{"compound": "trigonal Rh3Ge2", "space_group": "P-3m1", "system": "neutral H_i defect, 30-atom supercell", "method": "r²SCAN", "density of electronic states g(E) within roughly 0.4 eV on either side of the Fermi level [states/eV per atom]": 0.257}
{"compound": "InGa4PSb4", "space_group": "R3m", "method": "LDA", "density of electronic states g(E) within roughly 0.4 eV on either side of the Fermi level [states/eV per atom]": 0.078}
{"compound": "orthorhombic Ta4NbV3W4Mo4", "space_group": "Amm2", "method": "GGA-PBEsol", "density of electronic states g(E) within roughly 0.4 eV on either side of the Fermi level [states/eV per atom]": 0.755, "mixing enthalpy with respect to Cmmm TaNbWMo and Cmmm TaVWMo [meV per atom]": 6.632}
{"compound": "W2V2S7Se", "space_group": "P3m1", "system": "Cl substituting for S (site 6 of 7), 1 in 21", "method": "rVV10", "density of electronic states g(E) within roughly 0.4 eV on either side of the Fermi level [states/eV per atom]": 0.263, "spin polarisation near the Fermi level [%]": -37.16, "net spin magnetization integrated over the cell [μB]": 4.36, "maximum atom-resolved spin moment [μB]": 0.789}
{"compound": "orthorhombic AuSbTe2", "space_group": "Cmmm", "system": "Bi_Te defect, 1 out of 16", "method": "SG4", "density of electronic states g(E) within roughly 0.4 eV on either side of the Fermi level [states/eV per atom]": 0.487}
{"compound": "orthorhombic CaPtPb2O6", "space_group": "Cmmm", "method": "vdW-DF2", "density of electronic states g(E) within roughly 0.4 eV on either side of the Fermi level [states/eV per atom]": 0.305}
{"compound": "SrCaAg3", "space_group": "Cmcm", "system": "Na substituting for Ca, 1 in 6", "method": "r²SCAN", "density of electronic states g(E) within roughly 0.4 eV on either side of the Fermi level [states/eV per atom]": 0.430}
{"compound": "orthorhombic TiCu2Ag2Al", "space_group": "Amm2", "method": "GGA-PBEsol", "density of electronic states g(E) within roughly 0.4 eV on either side of the Fermi level [states/eV per atom]": 0.379, "mixing enthalpy with respect to Cmmm TiCu4Al and Cmmm TiAg4Al [meV per atom]": 31.15}
{"compound": "cubic PdAgTl2Cl6", "space_group": "Fm-3m", "system": "Pb_Tl defect, 1 out of 8", "method": "r2SCAN+rVV10", "density of electronic states g(E) within roughly 0.4 eV on either side of the Fermi level [states/eV per atom]": 0.255}
{"compound": "orthorhombic Mn2MoWPt2Ni2", "space_group": "Fmmm", "method": "GGA-PBEsol", "remark": "doubtful", "density of electronic states g(E) within roughly 0.4 eV on either side of the Fermi level [states/eV per atom]": 0.861, "spin polarisation near the Fermi level [%]": -13.66, "maximum atom-resolved spin moment [μB]": 1.820, "magnetocrystalline anisotropy energy E_MCA (positive favors an easy axis) [meV per atom]": 0.182, "volumetric magnetocrystalline anisotropy K_mc (positive for easy axis, negative for easy plane) [MJ/m³]": 2.260, "orbital contribution to the magnetic moment of the most magnetic element [μB]": 0.042}
{"compound": "anti-ThCr2Si2-type La2BiO2", "method": "WC", "density of electronic states g(E) within roughly 0.4 eV on either side of the Fermi level [states/eV per atom]": 0.173}
{"compound": "La2AgAu3Sn4", "space_group": "P-4m2", "system": "neutral Au vacancy (4-fold site), 30-atom cell", "method": "r2SCAN+SOC", "density of electronic states g(E) within roughly 0.4 eV on either side of the Fermi level [states/eV per atom]": 0.391}
{"compound": "triclinic VTeSe4", "space_group": "P-1", "method": "OFR2", "density of electronic states g(E) within roughly 0.4 eV on either side of the Fermi level [states/eV per atom]": 0.406}
{"compound": "Co5Ag2Cu", "space_group": "P3m1", "system": "Cd substituting for Ag (next to 6 Ag and 6 Co), 25% Cd", "method": "r²SCAN", "density of electronic states g(E) within roughly 0.4 eV on either side of the Fermi level [states/eV per atom]": 0.658, "spin polarisation near the Fermi level [%]": -61.27, "net spin magnetization integrated over the cell [μB]": 18.44, "maximum atom-resolved spin moment [μB]": 2.087}
{"compound": "monoclinic Y3Mn2Ge7", "space_group": "P2/m", "system": "neutral V_Ge defect (site 2 of 4), 24-atom supercell", "method": "HSE06", "density of electronic states g(E) within roughly 0.4 eV on either side of the Fermi level [states/eV per atom]": 0.388, "spin polarisation near the Fermi level [%]": -10.33, "net spin magnetization integrated over the cell [μB]": 12.79, "maximum atom-resolved spin moment [μB]": 3.519}
{"compound": "rock-salt indium monophosphide", "method": "r2SCAN-L", "density of electronic states g(E) within roughly 0.4 eV on either side of the Fermi level [states/eV per atom]": 0.484}
{"compound": "tetragonal Ta4N5", "space_group": "I4/m", "system": "Pb_Ta defect, 1 out of 16", "method": "WC", "density of electronic states g(E) within roughly 0.4 eV on either side of the Fermi level [states/eV per atom]": 0.208}
{"compound": "orthorhombic iron monoboride", "space_group": "Cmcm", "method": "GGA-PBEsol", "density of electronic states g(E) within roughly 0.4 eV on either side of the Fermi level [states/eV per atom]": 0.784, "spin polarisation near the Fermi level [%]": -51.45, "maximum atom-resolved spin moment [μB]": 1.176, "expt.": "FeB (Pnma): ordered moment 1.1 μB (for Fe, 4 K, magnetisation)"}
{"compound": "rhombohedral BaAu2Sn", "space_group": "R-3m", "system": "Cd_Au defect, 1 out of 16", "method": "HSE06", "density of electronic states g(E) within roughly 0.4 eV on either side of the Fermi level [states/eV per atom]": 0.315}
{"compound": "tetragonal Mg3TaIr4", "space_group": "P4/mmm", "system": "Ni_Ir defect, 1 out of 16", "method": "r²SCAN", "density of electronic states g(E) within roughly 0.4 eV on either side of the Fermi level [states/eV per atom]": 0.238}
{"compound": "orthorhombic LaYAuSi3", "space_group": "Fmmm", "method": "HISS+SOC", "density of electronic states g(E) within roughly 0.4 eV on either side of the Fermi level [states/eV per atom]": 0.262}
{"compound": "tetragonal BaSn2Ge2", "space_group": "I4/mmm", "method": "HSE06", "density of electronic states g(E) within roughly 0.4 eV on either side of the Fermi level [states/eV per atom]": 0.323}
{"compound": "SnNbVS6", "space_group": "P3m1", "method": "r2SCAN+D3(BJ)", "density of electronic states g(E) within roughly 0.4 eV on either side of the Fermi level [states/eV per atom]": 0.416, "spin polarisation near the Fermi level [%]": 51.53, "maximum atom-resolved spin moment [μB]": 1.264}
{"compound": "Heusler MnCo2Sn", "method": "rMS-RPBEl", "density of electronic states g(E) within roughly 0.4 eV on either side of the Fermi level [states/eV per atom]": 0.435, "spin polarisation near the Fermi level [%]": 47.23, "maximum atom-resolved spin moment [μB]": 3.290, "expt.": "ordered moment 3.6 μB (L2_1, for Mn)"}
{"compound": "BaB2VO6", "space_group": "R-3", "system": "Be substituting for B, 1 in 8", "method": "GGA-PBEsol", "density of electronic states g(E) within roughly 0.4 eV on either side of the Fermi level [states/eV per atom]": 0.274, "spin polarisation near the Fermi level [%]": 92.07, "net spin magnetization integrated over the cell [μB]": 3, "maximum atom-resolved spin moment [μB]": 0.820}
{"compound": "cubic MgPtCu4", "space_group": "F-43m", "method": "GGA-PBEsol", "density of electronic states g(E) within roughly 0.4 eV on either side of the Fermi level [states/eV per atom]": 0.360}
{"compound": "TiPd4", "space_group": "I4/m", "system": "neutral Ti-on-Pd antisite, 30-atom cell", "method": "r²SCAN", "density of electronic states g(E) within roughly 0.4 eV on either side of the Fermi level [states/eV per atom]": 0.768}
{"compound": "trigonal ZrNb3V8", "space_group": "P3m1", "system": "Ta_V defect (site 2 of 4), 1 out of 24", "method": "AM05", "density of electronic states g(E) within roughly 0.4 eV on either side of the Fermi level [states/eV per atom]": 1.181}
{"compound": "monoclinic Y2RhSi2", "space_group": "C2/m", "system": "Ag_Rh defect, 1 out of 6", "method": "GGA-PBEsol", "density of electronic states g(E) within roughly 0.4 eV on either side of the Fermi level [states/eV per atom]": 0.635}
{"compound": "trigonal ThPtAl", "space_group": "P31m", "system": "neutral V_Pt defect (6-fold site), 54-atom supercell", "method": "r²SCAN", "density of electronic states g(E) within roughly 0.4 eV on either side of the Fermi level [states/eV per atom]": 0.516}
{"compound": "monoclinic BaSr2Ag3O6", "space_group": "C2/m", "method": "HSEsol", "density of electronic states g(E) within roughly 0.4 eV on either side of the Fermi level [states/eV per atom]": 0.126, "mixing enthalpy with respect to P4/mmm SrAgO2 and P4/mmm BaAgO2 [meV per atom]": 7.171}
{"compound": "delta-Al3Ni2", "system": "Zr_Al defect (6-fold site), 1 out of 18", "method": "HISS", "density of electronic states g(E) within roughly 0.4 eV on either side of the Fermi level [states/eV per atom]": 0.232}